Calculations on hexagonal BN (uniaxial strain ε = -0.8% along [11-20]) with HSE06@PBE (remark: doubtful: the cell may not be fully relaxed) yield a calculated E_gap of 4.8 eV. In experiments on unstrained BN (hexagonal, P63/mmc), the band gap is 6.4 eV (approximate).

With DFT (PBEsol), we obtain for A7 Sb (biaxially strained by +1% in the (0001) plane, cell otherwise fixed) a strain energy E_s of 2.317 meV/atom and an average in-plane normal stress (+ tensile, − compressive) of 1.257 GPa.

With r²SCAN+D3(BJ), we obtain for ordered HgCl0.5I0.5 [I4mm, no. 107] (remark: without LO-TO splitting) a highest optical phonon frequency at Γ of 245 cm^-1.

With revPBE, we obtain for SbBP2 [P3m1, no. 156] a V/N of 21 Å3/atom.

With HSE03, we obtain for ordered W0.5Mo0.5S2 [Pm, no. 6] a calculated minimum vertical band gap of 1.961 eV. Measurements on W0.5Mo0.5S2 (alloy, 2H, P63/mmc) find a smallest direct gap of 1.94 eV (80 K, reflectance spectroscopy).

Calculations on Si7C [Cm] with vdW-DF2 (remark: doubtful: it includes the strain energy of another functional's geometry) yield a heat of formation of 0.2 eV per atom.

Calculations on In3Te2S [P-3m1, no. 164] with SevenNet-l3i5 (machine-learned potential) yield a wavenumber of the lowest-lying optical phonon at the Brillouin zone centre (negative if imaginary) of 46.28 cm^-1.

With SevenNet-l3i5 (machine-learned potential), we obtain for CuTe [Fm-3m, no. 225] a V/N of 21 Å3/atom. In the lab, CuTe (Pmmn) shows a volume of 22.45 Å³/atom (diffraction).

Calculations on Al2YScO6 [I-42m, no. 121] with DFT (PBEsol) yield a hole effective mass (harmonic mean over directions) of 1.051 m_e.

Calculations on Ag3Na3K2Se4 [Cm, no. 8] (+1% (001) biaxial strain) with DFT (PBE) yield a calculated minimum vertical band gap of 0.993 eV.

With HSE06 hybrid DFT, we obtain for ordered PbS0.75Se0.25 [Cmmm, no. 65] (biaxially strained by +3% in the (001) plane, cell otherwise fixed) a calculated E_gap of 1.0 eV.

With HSE06@PBE, we obtain for Ga3AlO6 [R3] (+3% biaxial strain in the (0001) plane, other dimensions held) a calculated minimum vertical band gap of 3.958 eV. In the lab, Al0.5Ga1.5O3 (alloy, monoclinic beta, C2/m) shows a band gap of 5.15 eV (film, XPS energy loss onset).

With GLLB-SC, we obtain for In3AlN4 [C2/m] a hole effective mass (harmonic mean over directions) of 1.000 m_e.

With DFT (PBE), we obtain for MoW2Si6 [Fmmm, no. 69] an a of 4.566 angstrom, a b lattice parameter of 7.876 angstrom, a cell parameter along the c axis of 13.70 angstrom, a density of 8.526 g/cm³ and a mean nearest-neighbour (NN) spacing of 2.610 angstrom.

Calculations on MgCaSeTe [R3m, no. 160] with PET-OMat-S (machine-learned potential) yield a V/N of 27 Å3/atom.

Calculations on InGaN2 [P3m1] (+4.5% shear strain between [11-20] and [1-100]) with GFN1-xTB (tight binding) yield a strain energy E_s of 3.564 meV/atom and a σ_shear of 1.740 GPa.

With PET-MAD-S 1.6 (machine-learned potential), we obtain for HfZrO4 [Pmmn] (-2% biaxial strain in the (001) plane) a V/N of 11 Å3/atom.

Calculations on ScYN2 [P4/mmm, no. 123] (uniaxial strain ε = -0.8% along [110]) with PBE0 (remark: doubtful: the step to a band edge, which was taken from another method's bands, may not hold here) yield a calculated minimum vertical band gap of 1.700 eV.

Calculations on tetragonal SrTiO3 [I4/mcm] (-1.2% biaxial strain in the (001) plane) with revPBE yield a calculated E_gap of 2.0 eV. As measured, unstrained SrTiO3 (perovskite, I4/mcm) has a band gap of 3.26 eV (single crystal, 3 K, optical absorption).

With DFT (PBE), we obtain for a 2D sheet of ZrSSe (cell parameters taken from SnSSe) a mean nearest-neighbour (NN) spacing of 2.625 angstrom, a geometric thickness (center to center of the outermost atoms) of 2.988 angstrom and an average Zr-site bond length (6 nearest neighbors) of 2.649 angstrom.

Calculations on SnAgCoMn [F-43m, no. 216] with WC yield a density of states within about 0.2 eV of the Fermi energy of 0.800 states/eV per atom, a Fermi-surface average of v_F of 3.718 10⁵ m/s, a spin polarisation of the electronic states near the Fermi level of -38.00 % and a highest spin moment of any atom of 3.402 μB.

With DFT (PBEsol), we obtain for SnCoAu2 [P-6m2, no. 187] (remark: not the ground state) a density of states within about 0.2 eV of the Fermi energy of 1.261 states/eV per atom, a Fermi-surface average of v_F of 2.262 10⁵ m/s, a spin polarisation of the electronic states near the Fermi level of -71.96 % and a highest spin moment of any atom of 1.790 μB.

With r2SCAN meta-GGA, we obtain for ZrPdP2 [P4/nmm, no. 129] (remark: without LO-TO splitting) a highest optical phonon frequency at Γ of 338 cm^-1.

Calculations on NiCo3Si8 [Pm-3m, no. 221] (at 12 GPa) with r2SCAN meta-GGA yield a density of states within about 0.4 eV of the Fermi energy of 0.262 states/eV per atom.